optB88-vdW predicts that Be$_3$Al$_2$Si$_6$O$_{18}$ beryl has a lattice constant a of 9.286 Å and a lattice constant c of 9.250 Å. As measured, it has a = 9.19 Å (beryl). HSE06+D3 gives monoclinic silver(I) telluride a lattice constant a of 7.925 Å, a lattice constant b of 4.361 Å, a lattice constant c of 8.921 Å and a cell angle β of 123.02 degrees. Experiment gives it a = 8.162, b = 4.467, c = 8.973 Å (monoclinic beta phase, P21/c setting, on the paper's own axes). r2SCAN gives berthierite (FeSb$_2$S$_4$) (space group Pnma) a lattice constant a of 11.589 Å, a lattice constant b of 3.753 Å and a lattice constant c of 14.387 Å. In experiments on it, a = 11.401, b = 3.758, c = 14.148 Å (diffraction, on the paper's own axes). r2SCANh predicts that Re2Al (space group I4/mmm) has a lattice constant a of 2.990 Å and a lattice constant c of 9.472 Å. Experimentally, it has a = 2.98, c = 9.58 Å (powder). r2SCAN-L gives rock-salt strontium sulphide a lattice constant a of 6.018 Å. When SrS (Fm-3m) is measured, a = 6.02 Å. r2SCAN0 predicts that tetragonal KN3 (space group I4/mcm) has a lattice constant a of 6.079 Å and a lattice constant c of 7.007 Å. Experiment gives it a = 6.073, c = 7.144 Å (tetragonal, single crystal, 298 K, single-crystal X-ray diffraction). r2SCANh gives trigonal FeI$_2$ (ferrous iodide) (space group P$\bar{3}$m1) a lattice constant a of 4.072 Å and a lattice constant c of 7.059 Å. Experimentally, it has a = 4.04, c = 6.74 Å (CdI2 type). revPBE+D3 gives cubic LiCu$_3$TiS$_4$ (space group P$\bar{4}$3m) a lattice constant a of 5.353 Å. Experimentally, it has a = 5.506 Å (single crystal, 293 K, single-crystal X-ray diffraction). r2SCAN+D3 gives monoclinic magnesium tungsten oxide a lattice constant a of 4.668 Å, a lattice constant b of 5.666 Å, a lattice constant c of 4.910 Å and a cell angle β of 90.45 degrees. When it is measured, a = 4.689, b = 5.675, c = 4.929 Å (on the paper's own axes). HSE06 gives antifluorite Li2Te (space group Fm-3m) a lattice constant a of 6.474 Å. In experiments on it, a = 6.504 Å (antifluorite). rev-vdW-DF2 gives t-tellurium a lattice constant a of 4.393 Å and a lattice constant c of 6.001 Å. Experiment gives it a = 4.457, c = 5.927 Å (A8, hexagonal, 298 K). SCAN gives Y3Sc2Al3O12 (space group Ia-3d) a lattice constant a of 12.316 Å. In the lab, it shows a = 12.271 Å (diffraction).